Simulation summary

Crystal	Symmetry	Case	Method	Remark	Result	experiment
Mo6CoRh	Pm-3	-	DFT-PBEsol	-	volume 14.6 Å³/atom	-
Pb2MoO5	C2/m	fluorine-for-oxygen substitution (F_O) (site 3 of 4), site fraction 1/20	DFT-r2SCAN	doubtful: two programs disagree under PBEsol	largest spin moment on one atom 0.385 μB	-
Cd4Zn2S5Te	P3m1	neutral Cd-on-Zn antisite (next to 4 S), 36-atom cell, from the pure elements	PBEsol+D3	doubtful: it includes the strain energy of another functional's geometry	formation energy -0.17 eV	-
(110) Zr2NbRh surface	P4/mmm	11.6 Å thick	DFT-HSE06	-	work function 4.05 eV	-
Sr3IrO6	C2/m	-	DFT-r2SCAN	-	largest spin moment on one atom 1.665 μB	-
(110) CaSn2S3 surface	I4/mmm	5.7 Å thick	DFT-PBEsol	-	electron affinity 2.64 eV	-
TaNb3Cr8	P-4m2	-	LAK	doubtful: it includes the strain energy of another functional's geometry	energy of mixing from TaCr2 and NbCr2 in the Fd-3m structure -0.268 meV/atom	-
Sr2Pd6Sn	C2/m	-	DFT-PBEsol	-	density of states within about 0.4 eV of the Fermi level 0.364 states/eV per atom; shear modulus (Hill average) 34.62 GPa; Young's modulus (Hill average) 93.37 GPa; Poisson's ratio (Hill average) 0.348; longitudinal speed of sound in a polycrystal 4.116 km/s; transverse speed of sound in a polycrystal 1.985 km/s	-
HfTiAg2	P4mm	(110) surface, 9.4 Å film	DFT-PBEsol	-	surface energy 1.77 J/m2	-
Y2MnS4	Fd-3m	-	PBEsol+DMFT	-	largest lasting moment of a d shell in the paramagnet 4.745 μB; largest instantaneous moment of a d shell 4.772 μB	-
(110) NiAlS2 surface	I-42d	3.7 Å thick	HSEsol	doubtful: this k-mesh is coarse for a metal	ionization energy 6.33 eV	-
(100) CaPdZn2Ge surface	Imm2	4.1 Å thick	DFT-r2SCAN	doubtful	density of states within about 0.2 eV of the Fermi level 0.539 states/eV per atom	-
(100) U2Ni2Sn surface	P4/mbm	13.3 Å thick	BEEF-vdW	-	theoretical band gap 0.00 eV	bulk U2Ni2Sn (P4/mbm): band gap 0 eV (a metal, no gap)
SnZr2STe4Se	Cm	-	DFT-PBEsol	-	volume 28.0 Å³/atom	-
FeAlGe	P42/mmc	cobalt-for-iron substitution (Co_Fe), site fraction 1/8	DFT-HSE06	-	density of states within about 0.4 eV of the Fermi level 0.386 states/eV per atom	-
W2Ni3IrCo2	Pm	-	AM05	-	density of states within about 0.4 eV of the Fermi level 0.822 states/eV per atom	-
ZnN6	P1	In substituting for Zn, 1 in 4	DD-r²SCANH	-	theoretical gap between filled and empty levels 3.011 eV; net spin moment of the cell 1 μB; largest spin moment on one atom 0.221 μB	-
ZrTi4Co	P4/mmm	-	HSE03	-	density of states within about 0.4 eV of the Fermi level 0.858 states/eV per atom; spin polarisation near the Fermi level 0.32 %; largest spin moment on one atom 1.529 μB	-
α-BiFeO3	-	tantalum-for-iron substitution (Ta_Fe), site fraction 1/6	DFT-HSE06	-	net spin moment of the cell 3 μB; largest spin moment on one atom 4.077 μB	-
W3MoS3Te5	P1	chlorine-for-sulfur substitution (Cl_S) (site 3 of 3), site fraction 1/6	rVV10	-	theoretical gap between filled and empty levels 0.000 eV	-
(10-10) MgIn2As2 surface	P63/mmc	10.5 Å thick	DFT (LDA)	-	work function 4.81 eV	-
A15 V3Pd	-	zinc-for-vanadium substitution (Zn_V), 16.7% Zn-doped	DFT-r2SCAN	-	mean distance from the doped site to its 14 nearest neighbours 2.763 Å; change in volume per atom 0.076 %	-
L12 MnPt3	Pm-3m	Ta substituting for Mn, 1 in 8	PBEsol+DMFT	-	largest lasting moment of a d shell in the paramagnet 3.936 μB; largest instantaneous moment of a d shell 4.040 μB	-
MgZnC2N4	I212121	-	DFT-HSE06	-	density 2.560 g/cm³; mean distance to the nearest neighbour 1.422 Å; lattice constant a 5.446 Å; lattice constant b 8.935 Å; lattice constant c 9.052 Å; mean distance from Zn to its 4 nearest neighbours 2.025 Å	-